Calculated properties

- ZrTaGe2 (space group R-3m): revPBE calculated band gap 0.00 eV
- triclinic Mg4Hf2SiGeN8 (space group P1): RPBE average electron effective mass 0.33 mₑ
- monoclinic Sr2Pd2In (space group C2/c), -0.8% strain applied along the [001] axis: DFT-r2SCAN unit-cell parameter a 10.50 Å, b lattice parameter 6.062 Å, cell parameter along the c axis 8.290 Å, calculated density 6.514 g/cm^3, nearest-neighbor distance averaged over all atoms 2.938 Å, shortest Sr–neighbor distance in the first coordination shell 3.228 Å [measured: Sr2Pd2In (C2/c): a = 10.487, b = 6.035, c = 8.306 Å (Crystal structure determination, on the paper's own axes)]
- monoclinic TaNbO5 (space group Pm): PBE0@PBE calculated direct gap E_g,dir 4.915 eV